DFT results

CuMnO2 (space group P-1)
functional: GGA-PBEsol
reciprocal of the direction-averaged inverse hole effective mass: 1.607 m_0
maximum atom-resolved spin moment: 3.474 μ_B
experimental value: ordered moment = 3.05 μB (triclinic, magnetically ordered, powder, for Mn, earlier neutron diffraction)

HfZr4CN4 (space group Imm2)
functional: PET-OMAD-S (machine-learned potential)
Voigt–Reuss–Hill shear modulus: 141.0 GPa
modulus of elasticity (Hill average): 352.2 GPa
Poisson's ratio ν_H in the Hill approximation: 0.249
v_L (polycrystal): 7.026 km/s
polycrystalline shear wave velocity: 4.064 km/s
θ_D from the mean sound velocity: 588.4 K

As2O2VY2 (space group No. 187), under 2.5 GPa pressure
functional: HSE
calculated VBM–CBM gap: 0.00 eV

CN3V4 (space group No. 221), under 7.5 GPa pressure
functional: r²SCAN
Poisson's ratio ν_H in the Hill approximation: 0.257
v_L (polycrystal): 10.14 km/s
polycrystalline shear wave velocity: 5.801 km/s
θ_D from the mean sound velocity: 940.6 K

CoFe3Ni8 (space group No. 47), (001)-plane biaxial strain: -2.4%
functional: MACE-MPA-0 (machine-learned potential)
energy difference ΔE with respect to the unstrained lattice: 12.66 meV/atom
average in-plane stress (σ_xx + σ_yy)/2 (tensile > 0): -8.049 GPa

NbReS4 (space group No. 187), under 1.5 GPa pressure
functional: rev-vdW-DF2
ΔV/V_0: -2.831 %

Zr6TiGeO16 (space group C2), -2.4% biaxial strain in the (001) plane
functional: rigid-ion Morse (force field)
atomic volume: 11.1 Å^3/atom

AgPtTi2 (space group No. 123)
functional: GGA-PBEsol
E_form: -0.43 eV/atom

CoGe (space group No. 221), ferromagnetic (111) planes stacked antiferromagnetically
functional: DFT-LDA
remark: doubtful
near-Fermi-level density of states (DOS, window half-width ≈ 0.4 eV): 1.057 states/eV per atom

GePb3C3Sn (space group Pm)
functional: GGA-PBE
atomic volume: 22.1 Å^3/atom

NiZr (space group No. 166), under 7.5 GPa pressure
functional: GGA-PBE
remark: doubtful: it includes the strain energy of another functional's geometry
ΔH relative to P4/nmm: 177.8 meV/atom

GeSi7 (space group No. 160), ε_biax = +1.6% in the (0001) plane, all other strains zero
functional: Tersoff (force field)
energy difference ΔE with respect to the unstrained lattice: 7.706 meV/atom
average in-plane stress (σ_xx + σ_yy)/2 (tensile > 0): 3.592 GPa

cubic CaZrO3 (space group Pm-3m), at 4.5 GPa
functional: PET-OMat-S (machine-learned potential)
atomic volume: 13.8 Å^3/atom
experimental value: CaZrO3 (Pm-3m) at ambient pressure: volume = 12.99 Å³/atom (diffraction)

HfO6Sc2Sr (space group No. 44)
functional: HSEsol
calculated minimum direct band gap: 5.544 eV

Al6NbTi (space group No. 12), (100)-plane biaxial strain: -2.4%
functional: PET-MAD-S 1.6 (machine-learned potential)
atomic volume: 15.1 Å^3/atom

TaTi (space group No. 65), with the lattice vectors of HfTa
functional: GGA-PBEsol
near-Fermi-level density of states (DOS, window half-width ≈ 0.2 eV): 1.991 states/eV per atom
mean Fermi speed: 3.203 10⁵ m/s

BaGaLiP2 (space group No. 119)
functional: GW (G0W0 from PBE)
calculated minimum direct band gap: 1.009 eV

Hg2S3SeZn2 (space group No. 156)
functional: HSE06@PBE
calculated minimum direct band gap: 1.214 eV

Mn2Se4Zn (space group No. 227)
functional: GGA-PBEsol
net spin moment: 1.12 μB/atom

I2K2Na2O (space group No. 139), (001)-plane biaxial strain: +1.2%
functional: PET-OMAD-S+D3(BJ) (machine-learned potential)
energy difference ΔE with respect to the unstrained lattice: 0.955 meV/atom
average in-plane stress (σ_xx + σ_yy)/2 (tensile > 0): 0.438 GPa

GeSi2O6 (space group C2), -1.2% uniaxial strain along [100]
functional: GGA-PBE
lattice constant a: 8.704 Å
lattice parameter b: 5.012 Å
unit-cell edge length c: 5.589 Å
volumetric mass density: 3.062 g/cm3
mean nearest-neighbour (NN) spacing: 1.645 Å
minimum first-shell distance around Si: 1.627 Å

calcium carbonate (space group No. 62), (001)-plane biaxial strain: +2.4%
functional: GGA-PBEsol
calculated minimum direct band gap: 4.843 eV

Li2TaNbO6 (space group R3), +2.4% uniaxial strain along [0001]
functional: DFT-LDA
atomic volume: 10.3 Å^3/atom

Mg3PtSe2Te2 (space group No. 47)
functional: PET-OMat-S (machine-learned potential)
atomic volume: 23.2 Å^3/atom